Measurements on Zn0.75Mg0.25S (alloy, P63mc) find a band gap of 3.95 eV (film, 300 K, optical transmission). When a neutral S vacancy (V$_{S}$) (site 1 of 4) in MgZn$_3$S$_4$ (P3m1) (periodic cell with 32 atoms) is calculated with HSE06@PBE, the computed width of the largest electronic gap close to E$_F$ is 2.512 eV and the computed energy separation between the highest filled and lowest empty states is 2.512 eV.
When CaSnSiO$_5$ (C2/c) is calculated with r²SCAN+D3(BJ), the computed width of the largest electronic gap close to E$_F$ is 3.830 eV and the computed energy separation between the highest filled and lowest empty states is 3.830 eV.
We ran AM05 on lanthanum yttrium oxide (LaYO$_3$) (R32) and found that its computed width of the largest electronic gap close to E$_F$ is 3.942 eV and its computed energy separation between the highest filled and lowest empty states is 3.942 eV.
When HfPtS2Se2 (Pm) is calculated with HSE06@PBE, the computed width of the largest electronic gap close to E$_F$ is 1.018 eV and the computed energy separation between the highest filled and lowest empty states is 1.018 eV.
When SnGeO$_4$ (Pnc2) is calculated with PBE+D3, the computed width of the largest electronic gap close to E$_F$ is 1.384 eV and the computed energy separation between the highest filled and lowest empty states is 1.384 eV.
We ran PBEsol+D3(BJ) on a neutral P vacancy (site 4 of 4) in InAl2P3 (Pmm2) (24-atom cell) (remark: doubtful) and found that its computed width of the largest electronic gap close to E$_F$ is 0.679 eV.
We ran revPBE+D3(BJ) on Mg5ZnO6 (Amm2) and found that its computed width of the largest electronic gap close to E$_F$ is 2.396 eV and its computed energy separation between the highest filled and lowest empty states is 2.396 eV.
Measurements on KBe2BO3F2 (R32) find an optical gap of 8.45 eV (UV absorption edge). We ran DFT-PBE on KBe$_2$BO$_3$F$_2$ (R32) and found that its computed width of the largest electronic gap close to E$_F$ is 6.278 eV and its computed energy separation between the highest filled and lowest empty states is 6.278 eV.
We ran DFT-PBE on GeSi5N8 (Pm) and found that its computed width of the largest electronic gap close to E$_F$ is 3.925 eV and its computed energy separation between the highest filled and lowest empty states is 3.925 eV.
Measurements on NaYS2 (R-3m) find a band gap of 4.01 eV (doped, band edge in photoluminescence excitation). We ran DFT (r2SCAN) on a neutral Na self-interstitial (Na$_{i}$) in sodium yttrium sulfide (NaYS$_2$) (R-3m) (periodic cell with 28 atoms) and found that its computed width of the largest electronic gap close to E$_F$ is 2.768 eV and its computed energy separation between the highest filled and lowest empty states is 0.000 eV.
Experimentally, Al0.2Ga0.8As (alloy, F-43m) has a band gap of 1.76 eV (film, low temperature, -400 mV bias, photocurrent onset). When Ga$_4$AlAs$_5$ (R3m) is calculated with DFT-PBEsol, the computed width of the largest electronic gap close to E$_F$ is 0.564 eV and the computed energy separation between the highest filled and lowest empty states is 0.564 eV.
When Ga$_3$PAsSb (Imm2) is calculated with PBE0@PBE, the computed width of the largest electronic gap close to E$_F$ is 1.625 eV and the computed energy separation between the highest filled and lowest empty states is 1.625 eV.
We ran DFT-PBE on P substituting for S in β-NaS (P63/mmc) (under +1% of biaxial strain in the (0001) plane, 1 in 16) and found that its computed width of the largest electronic gap close to E$_F$ is 0.649 eV and its computed energy separation between the highest filled and lowest empty states is 0.000 eV.
Experimentally, MgSe (F-43m) has a band gap of 4.0 eV (zincblende). We ran PBE+D3(BJ) on zinc blende magnesium selenide and found that its computed width of the largest electronic gap close to E$_F$ is 2.738 eV and its computed energy separation between the highest filled and lowest empty states is 2.738 eV.
We ran DFT (LDA) on Mg substituting for In (Mg$_{In}$) in InGaS$_2$ (P-6m2) (on 1 of 8 sublattice sites) and found that its computed width of the largest electronic gap close to E$_F$ is 0.579 eV and its computed energy separation between the highest filled and lowest empty states is 0.000 eV.
When a neutral Cd self-interstitial (Cd$_{i}$) in MgCd$_3$O$_4$ (P-43m) (periodic cell with 32 atoms) is calculated with DFT-PBE, the computed width of the largest electronic gap close to E$_F$ is 0.205 eV and the computed energy separation between the highest filled and lowest empty states is 0.000 eV.